| Crystal | Space group | Case | Method | Remark | Result | observed |
|---|---|---|---|---|---|---|
| lithium niobate-type MgTiO<sub>3</sub> | - | - | r2SCAN+rVV10 | - | calculated lowest direct band-gap energy E<sub>dir</sub> 4.137 eV | MgTiO3 (R-3): band gap = 3.7 eV (298 K) |
| AlAsSe | P2<sub>1</sub>/m | - | M11-L | - | orientationally averaged effective hole mass (harmonic average) 0.988 m_e | - |
| Nb<sub>6</sub>Fe<sub>7</sub> | R-3m | pressure: 8 GPa | MEAM (force field) | - | volume per atom 13.9 Å³/atom | - |
| tetragonal scheelite BiVO<sub>4</sub> | I4<sub>1</sub>/a | - | r2SCAN+SOC | - | orientationally averaged effective hole mass (harmonic average) 1.166 m_e | - |
| wakefieldite (YVO<sub>4</sub>) | - | +2% (100) biaxial strain, out-of-plane dimension fixed | SCAN+rVV10 | - | calculated band-gap energy 3.32 eV | unstrained YVO4 (I41/amd): optical gap = 4.0 eV (absorption edge, approximate) |
| FeCu<sub>7</sub> | I4/mmm | in the FePd<sub>7</sub> lattice | PBEsol+SOC | - | magnetic moment per atom 0.40 μB per atom | - |
| Y<sub>3</sub>TaO<sub>7</sub> | Cmcm | - | r2SCAN-L | - | orientationally averaged effective hole mass (harmonic average) 1.804 m_e | - |
| orthorhombic ZnLi₂GeS₄ | Pmn2₁ | - | LDA | - | conduction-band effective mass 0.28 m_e | - |
| C<sub>3</sub>Se<sub>8</sub> | P-1 | pressure: 1 GPa | rVV10 | - | calculated band-gap energy 0.81 eV | - |
| Mg<sub>2</sub>Ni | Fm-3m | - | LDA | - | volume per atom 17.9 Å³/atom | Mg2Ni (P6222): volume = 17.25 Å³/atom (diffraction) |
| Cr<sub>3</sub>Ge | Fm-3m | ε<sub>biax</sub> = +0.5% in the (111) plane | PET-OMat-S (machine-learned potential) | - | energy relative to the unstrained structure 0.524 meV/atom; average in-plane stress (tensile positive) 1.346 GPa | - |
| VCr<sub>5</sub>Sn<sub>2</sub> | P-4m2 | in the VMo<sub>5</sub>Sn<sub>2</sub> lattice | r²SCAN | doubtful | average distance from each atom to its closest neighbor 2.334 Å; d<sub>avg</sub> (Cr site to first-shell neighbours) 2.912 Å | - |
| ScGa<sub>3</sub>N<sub>4</sub> | P-43m | - | PBEsol | - | volume per atom 12.1 Å³/atom | - |
| Y<sub>3</sub>Co<sub>2</sub>Zn | P4/mmm | - | WC | - | magnetic moment per atom 0.11 μB per atom | - |
| CoRuP<sub>2</sub> | P2<sub>1</sub>/m | - | PBEsol | - | electronic density of states near the Fermi level (within about 0.2 eV) 0.414 states/eV per atom | - |
| TaMo8 | I4/mmm | - | r²SCAN | - | formation energy from the elements -0.06 eV atom⁻¹ | - |
| Zn2V3MnO8 | R-3m | - | HSE06 | - | magnetic moment per atom 0.71 μB per atom | - |
| Cd<sub>3</sub>Sn<sub>2</sub>Se<sub>2</sub>Te<sub>3</sub> | C2/m | +1.5% (001) biaxial strain, out-of-plane dimension fixed | HSE06 | - | calculated band-gap energy 0.00 eV | - |
| Zr<sub>2</sub>FeAl<sub>3</sub> | R-3m | parallel magnetic moments | r²SCAN | - | volume per atom 16.9 Å³/atom | - |
| Cd2SnO4 | Fddd | - | r²SCAN | - | ρ 6.619 g/cm^3; average distance from each atom to its closest neighbor 2.031 Å; lattice constant a 6.359 Å; lattice constant b 10.67 Å; cell parameter along the c axis 12.06 Å; average distance from the Cd site to its 6 nearest neighbors 2.375 Å | - |
| CaPtSn | P2<sub>1</sub>3 | - | LDA | - | electronic density of states near the Fermi level (within about 0.4 eV) 0.519 states/eV per atom | - |
| CClN | I4mm | - | PET-MAD-S 1.6+D3(BJ) (machine-learned potential) | - | stiffness matrix element C11 7.48 GPa; stiffness matrix element C12 6.69 GPa; stiffness matrix element C13 0.02 GPa; stiffness matrix element C33 54.71 GPa; stiffness matrix element C44 -1.70 GPa | - |
| CsGeTaS<sub>5</sub> | P-1 | ε<sub>biax</sub> = +1.2% in the (001) plane | PBEsol | - | volume per atom 26.3 Å³/atom | - |
| Ga<sub>6</sub>AlAsSb<sub>6</sub> | R3m | - | PET-OMAD-S (machine-learned potential) | - | stiffness matrix element C44 24.27 GPa; Poisson's ratio (Hill) 0.270; Vickers hardness H<sub>V</sub> from an empirical formula 4.143 GPa; aggregate compressional wave velocity V<sub>P</sub> 4.034 km/s; polycrystalline shear wave velocity 2.266 km/s; Debye temperature from elastic constants 247.9 K | - |